First-principles data

crystal  space group  case  experiment  functional  result
HfRhGa intermetallic  P$\bar{6}$2m  -  a = 7.237, c = 3.296 Å (Fe2P type)  GGA-PBE  lattice constant a 7.319 Å; lattice constant c 3.277 Å; density 11.51 g/cm³; mean distance to the nearest neighbour 2.680 Å; shortest distance between two atoms 2.597 Å
Hg$_2$PI  R3m  -  -  PBE+D3(BJ)  lattice constant a 4.380 Å; lattice constant c 23.02 Å; density 7.284 g/cm³; mean distance to the nearest neighbour 2.618 Å; mean spacing of the layers 7.672 Å
Hf$_3$Si$_3$N$_8$  R$\bar{3}$m  -  -  GGA-PBE  lattice constant a 5.921 Å; lattice constant c 15.19 Å
HfPdAl intermetallic  F$\bar{4}$3m  Ag$_{\mathrm{Pd}}$, 12.5% Ag  -  GGA-PBEsol  lattice constant a 6.148 Å; mean distance from the doped site to its 8 nearest neighbours 2.693 Å; change in volume per atom 0.503 %
indium gallium aluminum phosphide (In$_2$GaAl$_2$P$_5$)  Cm  -  -  GGA-PBEsol  lattice constant a 13.19 Å; lattice constant b 3.973 Å; lattice constant c 9.729 Å; density 3.804 g/cm³; mean distance to the nearest neighbour 2.392 Å; β of the conventional cell 119.5 °
MgZnO2  Pmn21  In substituting for Zn, 1 in 8  -  GGA-PBEsol  lattice constant a 3.293 Å; lattice constant b 5.665 Å; lattice constant c 5.223 Å; mean distance from the doped site to its 4 nearest neighbours 2.107 Å; change in volume per atom 2.751 %
InBr (indium(I) bromide)  Cmcm  -  a = 4.46, b = 12.39, c = 4.73 Å (diffraction, on the paper's own axes), density 4.96 g/cm³ (orthorhombic, 298 K)  rev-vdW-DF2  lattice constant a 4.510 Å; lattice constant b 12.34 Å; lattice constant c 4.629 Å; density 5.020 g/cm³; mean distance to the nearest neighbour 3.034 Å; mean spacing of the layers 6.170 Å
CoCO$_3$ (cobalt carbonate)  R$\bar{3}$c  -  a = 4.662, c = 14.955 Å (powder, X-ray diffraction)  GGA-PBE  lattice constant a 4.686 Å; lattice constant c 15.06 Å
ScCd3  P63/mmc  W substituting for Sc, 1 in 6  -  GGA-PBEsol  lattice constant a 6.205 Å; lattice constant c 4.807 Å; mean distance from the doped site to its 12 nearest neighbours 3.008 Å; change in volume per atom -2.251 %
In2TeSe  R3m  -  -  PBE+D3(BJ)  lattice constant a 4.170 Å; lattice constant c 25.32 Å; density 5.701 g/cm³; mean distance to the nearest neighbour 2.747 Å; mean spacing of the layers 8.438 Å
wurtzite cadmium sulphide  -  Al$_{\mathrm{Cd}}$, 1 in 18  -  GGA-PBEsol  lattice constant a 4.107 Å; lattice constant c 6.716 Å; mean distance from the doped site to its 4 nearest neighbours 2.303 Å; change in volume per atom -0.367 %
WMoCuAl$_5$ intermetallic  P4/mmm  -  -  GGA-PBE  lattice constant a 3.787 Å; lattice constant c 8.247 Å
indium aluminum phosphide (InAl$_2$P$_3$)  I$\bar{4}$m2  -  -  GGA-PBEsol  lattice constant a 3.964 Å; lattice constant c 16.79 Å; density 3.294 g/cm³; mean distance to the nearest neighbour 2.402 Å; shortest distance between two atoms 2.377 Å
copper indium gallium telluride (Cu$_2$InGaTe$_4$)  I$\bar{4}$  -  -  r²SCAN  lattice constant a 6.136 Å; lattice constant c 12.25 Å
NbW2MoS8  P-6m2  Sb substituting for S (site 4 of 4), 12.5% Sb  -  r2SCAN+D3(BJ)  lattice constant a 3.181 Å; lattice constant c 25.76 Å; mean distance from the doped site to its 3 nearest neighbours 2.990 Å; change in volume per atom 3.137 %
CoSi$_2$ (cobalt disilicide)  -  (111) slab, about 9 Å thick  -  GGA-PBEsol  lattice constant a 3.754 Å; mean distance to the nearest neighbour 2.288 Å; height between the outermost atoms 7.608 Å
MoN (molybdenum mononitride)  P6$_3$/mmc  W$_{\mathrm{Mo}}$ (site 1 of 2), under -0.8% of biaxial strain in the (0001) plane, 1 in 16  -  GGA-PBEsol  lattice constant a 2.809 Å; lattice constant c 11.36 Å; mean distance from the doped site to its 6 nearest neighbours 2.112 Å; change in volume per atom 0.101 %
L11 PtCu  R-3m  -  a = 2.7, c = 12.9 Å (L1_1 (rhombohedral, ordered)); PtCu (hongshiite, R-3m): density 15.75 g/cm³  GGA-PBE  lattice constant a 2.741 Å; lattice constant c 12.96 Å; density 15.29 g/cm³; mean distance to the nearest neighbour 2.677 Å; shortest distance between two atoms 2.677 Å
cesium rubidium iodide (Cs$_2$RbI$_3$)  I4/mmm  -  -  GGA-PBEsol  lattice constant a 5.338 Å; lattice constant c 22.59 Å
Fe (iron)  I4/mmm  -  -  GGA-PBE  lattice constant a 2.418 Å; lattice constant c 3.683 Å
NbB$_2$ (niobium diboride)  Cmmm  -  NbB2 (hexagonal, P6/mmm): density 6.98 g/cm³  GGA-PBEsol  lattice constant a 3.094 Å; lattice constant b 5.357 Å; lattice constant c 3.281 Å; density 6.994 g/cm³; mean distance to the nearest neighbour 1.998 Å; mean distance from Nb to its 12 nearest neighbours 2.425 Å
tungsten chromium nitride (W$_4$CrN$_5$)  Amm2  O$_{\mathrm{N}}$ (site 3 of 5), 20% O  -  GGA-PBEsol  lattice constant a 2.860 Å; lattice constant b 2.836 Å; lattice constant c 24.52 Å; mean distance from the doped site to its 6 nearest neighbours 2.224 Å; change in volume per atom 2.851 %
CsKBr2  -  (11-20) film, about 7 Å thick  -  GGA-PBEsol  lattice constant a 8.154 Å; lattice constant b 8.375 Å; mean distance to the nearest neighbour 3.227 Å; height between the outermost atoms 4.903 Å
HfTiBN  R3m  -  -  GGA-PBEsol  lattice constant a 3.158 Å; lattice constant c 15.77 Å